Computed values

wurtzite BP in No. 186, under uniaxial strain of +1.6% in the [0001] direction, other dimensions fixed; rSCAN; calculated bandgap energy 1.26 eV; vs experiment: unstrained BP (F-43m): band gap 2.2 eV (powder, optical spectroscopy)
SrGaP in No. 156; PET-OMat-S+D3(BJ) (machine-learned potential) (remark: without LO-TO splitting); highest optical phonon frequency at Γ 261 1/cm
NaGaIn2I6 in R-3; DFT (PBEsol); formation energy -0.71 eV per atom
Rb2CaThO4 in P2/m, +1.2% biaxial strain in the (010) plane; r2SCAN meta-GGA; lowest Γ-point phonon frequency excluding acoustic modes (imaginary reported as negative) 47.31 1/cm; ⟨ε$_∞$⟩ 3.312; orientationally averaged refractive index in the long-wavelength limit 1.820
Cu$_3$PSe$_4$ in No. 121; LDA+U; cell volume per atom 19.7 Å³/atom; vs experiment: Cu3PSe4 (Pmn21): volume 20.45 Å³/atom (diffraction)
Al$_2$GaSb$_3$ in No. 146; MACE-MPA-0 (machine-learned potential); formation energy -0.17 eV per atom
RuRh$_3$Au$_4$ in No. 21; PET-OMat-S (machine-learned potential); bulk modulus B$_0$ 174 GPa
α-quartz SiO$_2$ in No. 154, under 1.5 GPa; HSE06+BSE; binding energy of the lowest zero-momentum exciton 1.128 eV; index of refraction at 589 nm (excitons included) 1.618; vs experiment: SiO2 (quartz, P3121) at ambient pressure: refractive index 1.544 (at 589 nm, birefringent); SiO2 (α-quartz, P3121) at ambient pressure: exciton binding energy 0.6 eV (single crystal, approximate, absorption edge minus first exciton peak)
TaMn$_2$ in No. 139; HSE06 hybrid DFT; density of states N(E) averaged over approximately E$_F$ ± 0.2 eV 0.620 states/eV per atom; mean carrier speed at the Fermi energy 3.918 10⁵ m/s
LaScMo$_{10}$ in No. 139; DFT (PBEsol); cell volume per atom 16.6 Å³/atom
Cr$_3$Ge in No. 223; DFT-LDA (remark: without LO-TO splitting); highest optical phonon frequency at Γ 338 1/cm
LaPdNiP$_2$ in No. 119; HSE06 hybrid DFT; calculated bandgap energy 0.00 eV